{"formula": "Ti8Sn4ON3", "sg": "P-3m1", "xc": "DFT (r2SCAN)", "states at Fermi level with spin-orbit coupling [per eV per atom]": 0.77}
{"formula": "V2MoSe4S2", "sg": "P3m1", "xc": "r²SCAN+rVV10", "volume [Å³ per atom]": 20}
{"formula": "Ti1 V2 W2", "sg": "No. 11", "xc": "DFT (r2SCAN)", "formation energy [eV per atom]": 0.0}
{"formula": "Cl6 Hf1 Tl2", "sg": "No. 225", "xc": "r²SCAN+rVV10", "electron density of states mass [m_e]": 5.3, "effective density of conduction states at 300 K [per cm³]": 3e+20, "distance to the next conduction band [eV]": 0.00, "hole mass [m_e]": 1.5, "hole density of states mass [m_e]": 5.6, "effective density of valence states at 300 K [per cm³]": 3.3e+20}
{"formula": "Cl3 Cu1 F1 Tl2", "sg": "No. 65", "xc": "DFT (r2SCAN)", "energy above hull [meV/atom]": 7, "cohesive energy [eV/atom]": 3.07, "density [g/cm³]": 6.15, "formation energy with spin-orbit coupling [eV/atom]": -1.181}
{"formula": "alpha-Mn2SiO4", "xc": "r²SCAN+U", "shear modulus [GPa]": 53.0, "Young's modulus [GPa]": 140, "Poisson ratio": 0.32, "density [g/cm³]": 4.12, "hydrostatic bulk modulus [GPa]": 127, "universal anisotropy index": 0.22, "experiment": "shear modulus = 54 GPa (olivine, single crystal, 298 K, isotropic average), Poisson's ratio = 0.32 (single crystal, 295 K, Brillouin spectroscopy), density = 4.1 g/cm³ (tephroite, mineral specific gravity), bulk modulus = 128 GPa (olivine, single crystal, 298 K, adiabatic)"}
{"formula": "Al1 K1 Li4 O4", "sg": "No. 14", "xc": "DFT (r2SCAN)", "mean Bader charge (K) [e]": 0.82, "mean Bader charge (Li) [e]": 0.88, "mean Bader charge (Al) [e]": 2.53, "mean Bader charge (O) [e]": -1.72}
{"formula": "C16H18Br2N2NiO2S4", "sg": "No. 2", "xc": "r²SCAN+rVV10", "mean electron effective mass [electron masses]": 7.00}
{"formula": "Bi1 Sn1 Ti6", "sg": "No. 200", "xc": "DFT (r2SCAN)", "colour CIELAB (L*)": 78, "colour CIELAB (a*)": 2, "colour CIELAB (b*)": 6, "colour CIELAB (C*)": 6}
{"formula": "Ca1 Cu1 F6 Na1", "sg": "No. 163", "xc": "DFT (r2SCAN)", "site moments (Cu) [μB]": 1.22, "site moments (F) [μB]": 0.13}
{"formula": "Ni2Ge", "sg": "Pmmn", "xc": "DFT (r2SCAN)", "theoretical band gap [eV]": 0.0}
{"formula": "Be1 Cl5 Fr3", "sg": "No. 140", "xc": "r²SCAN+rVV10", "energy above hull [meV/atom]": 5, "density [g/cm³]": 4.73, "formation energy with spin-orbit coupling [eV/atom]": -2.165}
{"formula": "CaLa2Pt9", "sg": "R-3m", "xc": "DFT (r2SCAN)", "absorption of a small sphere in water (400 to 700 nm) [μm²/μm³]": 15, "absorption of a small sphere in water (700 to 1350 nm) [μm²/μm³]": 4.7}
{"formula": "Mn4 V1 W1", "sg": "No. 216", "xc": "DFT (r2SCAN)", "states at the Fermi level per eV per atom of its element (V 3d)": 1.43, "states at the Fermi level per eV per atom of its element (W 5d)": 0.87, "states at the Fermi level per eV per atom of its element (Mn 3d)": 0.77}
{"formula": "In2 La7 Pt2", "sg": "No. 44", "xc": "DFT (r2SCAN)", "mean Bader basin volume (La) [Å³]": 28.8, "mean Bader basin volume (Pt) [Å³]": 35.1, "mean Bader basin volume (In) [Å³]": 42.2}
{"formula": "Cr1 N3 Ra1", "sg": "No. 11", "xc": "DFT (r2SCAN)", "electrons per atom (filled shells, Cr 3d)": 4.5, "band centre from the Fermi level (filled shells, Cr 3d) [eV]": -3.41, "electrons per atom (filled shells, N 2p)": 3.7, "band centre from the Fermi level (filled shells, N 2p) [eV]": -5.04}